Simulation summary

formula, space group, case, functional, remark, result, experimental value
In₅PSb₄, R3m, biaxially strained by +3% in the (0001) plane, HSE, -, volume 35 Å³ per atom, -
Si₃GeN₄O₂, P1, -, r²SCAN, -, density 3.306 g/cm³; mean distance to the nearest neighbour 1.677 Å; lattice constant a 4.918 Å; lattice constant b 5.282 Å; lattice constant c 5.293 Å; mean distance from Si to its 4 nearest neighbours 1.701 Å, -
Cd3ZnS4, R3m, -, HSE, -, computed smallest direct gap 2.258 eV, -
HgZn₂YMg, I4̄m2, -, GGA-PBEsol, -, formation energy -0.3 eV per atom, -
SnZrCu, P6₃mc, -, HISS, -, density of states within about 0.2 eV of the Fermi level 0.308 states/eV per atom, -
gamma′-tetracobalt nitride, -, "(001) biaxial strain, ε_∥ = +2.4%, ε_⊥ = 0", SevenNet-l3i5 (machine-learned potential), -, lowest optical phonon at the zone centre (negative if imaginary) 83.45 cm⁻¹, -
niobium(III) nitride, I4₁md, biaxially strained by -1.2% in the (001) plane, r²SCAN, -, volume 11 Å³ per atom, unstrained NbN (Fm-3m): volume 10.47 Å³/atom (diffraction)
IrLa₆O₁₂, R3̄, -, r2SCANh, -, largest spin moment on one atom 1.460 μB, -
SrRbSb, P4/nmm, -, PET-OMat-S (machine-learned potential), -, lowest optical phonon at the zone centre (negative if imaginary) 30.07 cm⁻¹, -
PbTiCa₂O₆, Fm3̄m, -, r²SCAN, -, lowest optical phonon at the zone centre (negative if imaginary) -240.7 cm⁻¹; mean electronic relative permittivity 4.941; long-wavelength refractive index (mean over directions) 2.223; birefringence (extraordinary less ordinary index) 0.000, -
Pt₄Si₃Ge, Pm, -3% [001] uniaxial strain, WC, -, density of states within about 0.2 eV of the Fermi level 0.238 states/eV per atom, -
MgLuNO, P4/mmm, -, r²SCAN, -, elastic Debye temperature 589.6 K, -
MnSTe, F4̄3m, lattice fixed to that of ReSTe, r²SCAN, -, lowest optical phonon at the zone centre (negative if imaginary) 90.80 cm⁻¹, -
HgPb3S4, P-43m, -, GGA-PBEsol, doubtful: the cell and its end members may not have kept one structure, energy of mixing from HgS and PbS in the F-43m structure 29.40 meV/atom, -
Au₂CaSr, Fm3̄m, -, GGA-PBEsol, -, lowest optical phonon at the zone centre (negative if imaginary) 46.55 cm⁻¹; electron-phonon coupling constant λ 0.394; electrons' mean free path at 300 K 8.247 nm, -
Nb₃Ti₅, P4/mmm, -, PET-OMAD-S (machine-learned potential), -, elastic constant C44 9.54 GPa; Poisson's ratio (Hill average) 0.440; longitudinal speed of sound in a polycrystal 4.545 km/s; transverse speed of sound in a polycrystal 1.484 km/s; elastic Debye temperature 196.5 K, -
Na2TlInI4, P2/m, -, LDA, -, computed band gap 2.2 eV, -
ZrGe2O6, P-31m, +4.5% shear strain between [11-20] and [0001], LDA, -, computed band gap 3.3 eV, -
cuprous tetrachloroaluminate, I4̄, -, HSE, doubtful: two programs disagree under PBEsol, lattice constant a 5.737 Å, -
LaKSe₂, P6₃/mmc, -, BEEF-vdW, -, elastic Debye temperature 214.4 K, -
MgNiPd2, P4/mmm, -, PBEsol+DMFT, -, largest lasting moment of a d shell in the paramagnet 0.766 μB; largest instantaneous moment of a d shell 1.028 μB; mass enhancement of the quasiparticles 4.803, -
Al₂Ga₂InAs₅, R3m, -, GGA-PBEsol, -, elastic constant C13 34.92 GPa; elastic constant C33 134.7 GPa; elastic constant C44 32.80 GPa; Poisson's ratio (Hill average) 0.265; Vickers hardness (empirical estimate) 5.640 GPa; longitudinal speed of sound in a polycrystal 4.947 km/s, -
MgSr₄AsP₇, Cm, -, HSE, -, computed band gap 1.7 eV, -
SrRu2O6, P-31m, -, HSE, -, formation energy -1.3 eV per atom, -